compound	space group	case	method	remark	result	experiment
monoclinic Na₂H₂ClF₃	Pm, monoclinic	+4.5% (001) biaxial strain	HSE06 hybrid DFT	-	maximum distance from Na to its first-shell neighbors 2.985 Å; lattice strain Δd/d_0 of the (001) planes -2.599 %	-
tetragonal LaIrSn₃	I4mm, tetragonal	-	HSE06 hybrid DFT	-	incompressibility 89 GPa	-
orthorhombic CaBaTi₂O₆	Amm2, orthorhombic	-	DFT (PBEsol)	doubtful: two programs disagree under PBEsol	VRH Poisson's ratio 0.259; polycrystalline P-wave velocity 6.040 km/s	-
Rh2PdZn3	P4/mmm	at 12 GPa	DFT (PBEsol)	-	mean atomic volume 12.6 Å³/atom	-
rock-salt magnesium selenide	Fm3̄m, cubic	uniaxially strained by -4.5% along [111]	DFT-LDA	-	wavenumber of the lowest-lying optical phonon at the Brillouin zone centre (negative if imaginary) 205.3 cm⁻¹; average electronic part of the relative permittivity 6.758; orientationally averaged refractive index in the long-wavelength limit 2.600; linear birefringence (e-ray index minus o-ray index) -0.011	unstrained MgSe (rock salt, Fm-3m): refractive index = 2.44 (at 589 nm); unstrained MgSe (rock-salt, Fm-3m): electronic permittivity = 5.95
monoclinic SrMg₂In₃Pd₂	Cm, monoclinic	-	HSE06 hybrid DFT	-	density of states N(E) averaged over approximately E_F ± 0.4 eV 0.369 states/eV per atom; formation energy referenced to the Immm phases of SrMg₅Pd₂ and SrIn₅Pd₂ -66.73 meV/atom	-
rhombohedral Ti₃Co₄Zn	R3̄m, rhombohedral	-	DFT (PBEsol)	-	net spin moment 0.22 μB/atom	-
orthorhombic PbSiO₄	P222₁, orthorhombic	-	DFT (PBEsol)	-	computed min. direct gap 1.496 eV	-
trigonal PdCuNiSn₂	P3m1, trigonal	-	SevenNet-0 (machine-learned potential)	-	incompressibility 112 GPa	-
BeCdSSe	Pmm2	-	PBEsol on HSE06 bands with spin–orbit coupling	-	spherically averaged electron mobility μ_n (300 K) 351.6 cm²/(V s); orientation-averaged mobility of holes at 300 K 62.00 cm²/(V s)	-
orthorhombic lanthanum gallate	Pnma, orthorhombic	-	HSE06 hybrid DFT	-	mean atomic volume 11.8 Å³/atom	volume = 11.74 Å³/atom (diffraction)
cubic Ag₃Ga	Pm3̄m, cubic	-	r2SCAN meta-GGA	-	calculated density 9.640 g/cm3; average nearest-neighbor distance 2.883 Å; a-axis length 4.077 Å; average of the 12 shortest interatomic distances from the Ga site 2.883 Å	-
tetragonal HfMnAu₄	P4/mmm, tetragonal	under 4 GPa	HSE06 hybrid DFT	without LO-TO splitting	highest phonon wavenumber at q = 0 (without LO–TO splitting) 184 cm⁻¹	-
monoclinic CoPtCu₁₀	C2/m, monoclinic	-	vdW-DF-cx	-	density of states N(E) averaged over approximately E_F ± 0.4 eV 0.577 states/eV per atom; spin polarization near E_F -43.17 %; maximum atom-resolved spin moment 1.334 μ_B	-
cubic Ba₂MgSeO₆	Fm3̄m, cubic	-	DD-RSH-CAM	-	computed min. direct gap 4.175 eV	-
orthorhombic potassium niobium oxide	-	-	PET-OMAD-S (machine-learned potential)	-	mean atomic volume 12.9 Å³/atom	volume = 12.94 Å³/atom (diffraction)
monoclinic GaBAl₄N₆	Cm, monoclinic	-	RPA@r²SCAN	-	formation energy per atom -1.23 eV/atom	-
trigonal Al₃BAs₃Sb	P3m1, trigonal	in the unit cell of Al₃BP₃Sb	BLYP	-	density of states N(E) averaged over approximately E_F ± 0.2 eV 0.064 states/eV per atom	-
SrS3	P-421m	-	DFT (PBEsol)	-	total (electronic + ionic) dielectric constant 14.2	-
monoclinic Ba₂LuWO₆	C2/m, monoclinic	-	r2SCAN meta-GGA	-	calculated density 8.401 g/cm3; average nearest-neighbor distance 2.185 Å; a-axis length 10.20 Å; lattice parameter b 5.886 Å; cell parameter along the c axis 5.886 Å; β angle of the conventional unit cell 125.3 degrees	-
CaCu2Sn2	C2/m	-1.5% uniaxial strain along [001]	r2SCAN meta-GGA	-	maximum distance from Ca to its first-shell neighbors 3.855 Å; ⟨ε_⊥⟩ 0.519 %	-
monoclinic ordered Cd₀.₂₅Hg₀.₇₅O	Pm, monoclinic	+1% (010) biaxial strain	r²SCAN+D3(BJ)	-	mean atomic volume 15.4 Å³/atom	-
orthorhombic ordered Mo₀.₂₅W₀.₇₅	Immm, orthorhombic	-2% (010) biaxial strain	HSE06 hybrid DFT	-	computed electronic band gap 0.00 eV	-
orthorhombic BaSnO₃ (barium tin oxide)	Pnma, orthorhombic	-	DFT (PBEsol)	-	average electronic part of the relative permittivity 3.779; orientationally averaged refractive index in the long-wavelength limit 1.944	BaSnO3 (Pm-3m): electronic permittivity = 3.39 (single crystal, 298 K, melt-grown, ellipsometry); BaSnO3 (cubic perovskite, Pm-3m): refractive index = 2.2 (single crystal, at 400 nm)
Bi2Ge2O7	C2/m	at 12 GPa	r2SCAN meta-GGA	-	total (electronic + ionic) dielectric constant 21.7	-
rhombohedral SrCO₃ (strontium carbonate)	R3m, rhombohedral	uniaxially strained by +1% along [11̄00]	HSE06 hybrid DFT	-	computed min. direct gap 6.479 eV; energy difference ΔE with respect to the unstrained lattice 0.463 meV/atom; σ (uniaxial, tension positive) 1.110 GPa	-
LiLa2NbO6	P21/c	-0.5% biaxial strain in the (001) plane	HSE06 hybrid DFT	-	computed electronic band gap 5.12 eV	-
tetragonal RuPt₂CuAl₂	P4̄m2, tetragonal	-	HSE06 hybrid DFT	-	density of states N(E) averaged over approximately E_F ± 0.2 eV 0.345 states/eV per atom; G_VRH 31.34 GPa; polycrystalline Young's modulus (Hill) 88.30 GPa; C11 187.8 GPa; C12 141.4 GPa; C13 150.5 GPa	-
orthorhombic La₂GaSi₂	Immm, orthorhombic	-	r2SCAN meta-GGA	-	calculated density 5.648 g/cm3; average nearest-neighbor distance 2.781 Å; a-axis length 4.296 Å; lattice parameter b 5.928 Å; cell parameter along the c axis 9.323 Å; average of the 4 shortest interatomic distances from the Ga site 2.779 Å	-
Sn2AsI	R-3m	on the lattice of Pb2AsI	DFT-LDA	-	density of states N(E) averaged over approximately E_F ± 0.2 eV 0.118 states/eV per atom	-
orthorhombic YAu₄In	Cmmm, orthorhombic	-	HSE06 hybrid DFT	-	density of states N(E) averaged over approximately E_F ± 0.2 eV 0.293 states/eV per atom	-
tetragonal Ti₈Mo₂NiPt	I4/mmm, tetragonal	-	vdW-DF3-opt2	-	density of states N(E) averaged over approximately E_F ± 0.4 eV 1.289 states/eV per atom	-